Thermal expansion at 300 K: theory against experiment

tetragonal TlInSe2 (I4/mcm). Calculations give 25.6 10⁻⁶/K with a learned potential, quasi-harmonic to first order, on a structure that the potential relaxed and DFT didn't. Experiment gives 9.65 10⁻⁶/K (TlSe type, polycrystal, 290 K).

ThSiO4 (I41/amd). Calculations give 2.415 10⁻⁶/K with GGA-PBEsol, 2.544 10⁻⁶/K with r²SCAN and 2.2 10⁻⁶/K with PET-MAD, quasi-harmonic to first order (on a structure that the potential relaxed and DFT didn't), by a learned potential. Measurements give 2.5 10⁻⁶/K (zircon structure, 298 to 773 K).

UMoC2 (Pnma). Calculations give 4.9 10⁻⁶/K with GGA-PBEsol, 5.5 10⁻⁶/K with r2SCAN, quasi-harmonic to first order, 5.7 10⁻⁶/K with r²SCAN and 4.9 10⁻⁶/K with PBEsol, quasi-harmonic to first order. Experiment gives 8.6 10⁻⁶/K (neutron diffraction).

CrSi2 (P6422). Calculations give 7.511 10⁻⁶/K with GGA-PBEsol and 7.837 10⁻⁶/K with PET-OMAD-S (machine-learned potential). Experiment gives 12.9 10⁻⁶/K, 13 10⁻⁶/K (hexagonal) and 12.1 10⁻⁶/K (powder, 295 to 800 K, X-ray diffraction of Dasgupta et al.).